DFT results

## TiTeSe2S2 (P-1), +2.4% biaxial strain in the (100) plane
HSE06+D3(BJ) results
calculated smallest direct gap: 0.491 eV
energy relative to the unstrained cell: 7.669 meV/atom
mean in-plane stress, positive in tension: 2.157 GPa

## YScIn2N4 (No. 139)
HSE06 results
calculated smallest direct gap: 1.237 eV

## InGa3Al2P6 (Cm)
HSE06 results
calculated smallest direct gap: 2.332 eV

## In3AlAs4 (Pm)
HSE06 results
calculated smallest direct gap: 0.947 eV

## SrBaO4 (C2/m)
DD-r2SCANH results
calculated smallest direct gap: 5.679 eV

## Sc2PbTiO6 (No. 146)
DD-r2SCANH results
calculated smallest direct gap: 4.447 eV

## PbO (Imm2), -0.8% biaxial strain in the (001) plane
HSE06 results
calculated smallest direct gap: 2.465 eV
experiment: unstrained PbO (P4/nmm): smallest direct gap = 2.84 eV (300 K, optical absorption)

## CdScAlSe3Te (No. 1)
M06 results
calculated smallest direct gap: 3.307 eV

## InGaAl4N6 (No. 156)
GW (G0W0 from r2SCAN) results
calculated smallest direct gap: 2.749 eV

## GeF4 (No. 217), at 6 GPa
HSE06+D3 results
calculated smallest direct gap: 8.052 eV

## Mg2TeO5 (No. 63)
r2SCAN results
calculated smallest direct gap: 3.031 eV

## In3AlAs2Sb2 (Pmm2)
SCAN0 results
calculated smallest direct gap: 1.298 eV